| Formula | Space group | Case | Method | Remark | Theoretical band-gap energy [eV] | observed |
|---|---|---|---|---|---|---|
| SnIn₂CaO₆ | R3 | - | DFT-LDA | - | 1.75 | - |
| LaPdSi | P-6m2 | -2.4% uniaxial strain along [1-100] | vdW-DF-cx | doubtful: it relaxed to a cell whose proportions differ from the given one's by over 8% | 0.00 | - |
| ZrTiO4 | C2 | -1.5% biaxial strain in the (001) plane | hybrid DFT (HSE06) | - | 4.03 | unstrained ZrTiO4 (alloy, Pbcn): band gap = 3.65 eV (diffuse reflectance at room temperature) |
| Ba2OsBiO6 | R-3 | - | B3LYP | not the ground state | 2.37 | - |
| 3R-WS2 | R3m | +3% biaxial strain in the (0001) plane | r²SCAN+D3(BJ) | - | 0.59 | unstrained WS2 (3R, R3m): optical gap = 2.07 eV |
| ferroelectric LiTaO3 | R3c | +4.5% biaxial strain in the (0001) plane, other dimensions held | mBJ | - | 4.84 | unstrained LiTaO3 (R3c): band gap = 4.7 eV |
| PbZr₄Y₄Sb₃ | I4mm | - | hybrid DFT (HSE06) | - | 0.00 | - |
| Pt₂TaS₃Se₃ | P3m1 | - | HSE06+D3(BJ) | - | 0.00 | - |
| CoNiGeSi | Pmc21 | on the lattice of PdNiGeSi | HISS | - | 0.00 | - |
| ScBr₂I | P6₃/mmc | cell parameters taken from TlBr₂I | DFT (PBEsol) | doubtful: the gap is so narrow that the bands may be crossed or inverted | 0.07 | - |
| MgCdSi2P4 | I-4 | +1.2% biaxial strain in the (001) plane | TASK | - | 2.13 | - |
| Ta₂BaSe₆ | P-31m | - | hybrid DFT (HSE06) | - | 1.77 | - |
| Al4BNP4 | R3m | - | PBEsol+D3(BJ) | - | 0.49 | - |
| ZnCd₂Te₃ | P3m1 | - | hybrid DFT (HSE06) | - | 1.54 | - |
| Cd2Zn4SOTe4 | C2 | - | mBJ | - | 1.21 | - |
| LaPO3 | R3m | on the lattice of LaAsO3 | MS2 | - | 3.59 | - |
| BiSr₂SbO₆ | R-3 | - | DD-RSH-CAM | - | 4.16 | - |
| AlSc₂N₃ | I4/mmm | (001) plane strained biaxially by +2% | DFT (r2SCAN) | - | 0.69 | - |
| Al₃CuCo₂ | Cmmm | - | HSE12s | - | 0.00 | - |
| In3GaAl2As6 | P3m1 | - | DFT (r2SCAN) | - | 0.51 | - |
| AlPd₂ | C2/m | - | DFT (r2SCAN) | - | 0.00 | - |
| InCu₂AgSe₄ | I-42m | - | vdW-DF3-opt2 | - | 0.00 | - |
| VRuPtPd | Pmmm | - | DFT-LDA | - | 0.00 | - |
| CuNiRuTa | Pmmm | - | hybrid DFT (HSE06) | - | 0.00 | - |
| In2O3 | Pbcn | +1.5% uniaxial strain along [010], other dimensions held | sX-LDA | - | 2.16 | unstrained In2O3 (cubic, Ia-3): band gap = 2.8 eV (direct) |
| CsBe4P3 | P4/mmm | +2% uniaxial strain along [100], other dimensions held | hybrid DFT (HSE06) | - | 1.43 | - |
| ordered Sc₀.₅In₀.₅N | I4₁/amd | (001) plane strained biaxially by +0.75% | hybrid DFT (HSE06) | - | 2.52 | - |
| AlNiFeTi | F-43m | - | HSEsol | doubtful | 0.00 | - |
| GaInSSe₂ | Cc | - | DFT (PBEsol) | - | 1.47 | - |
| powellite (MoCaO₄) | - | +2% (001) biaxial strain, out-of-plane dimension fixed | SCAN | - | 3.78 | unstrained MoCaO4 (tetragonal scheelite, I41/a): band gap = 3.79 eV (powder, UV-vis diffuse reflectance) |
| AuMn₃N | Pm-3m | - | hybrid DFT (HSE06) | not the ground state | 0.00 | - |
| K₆O₂S | P-31m | at a pressure of 1.5 GPa | PBEsol0 | - | 2.86 | - |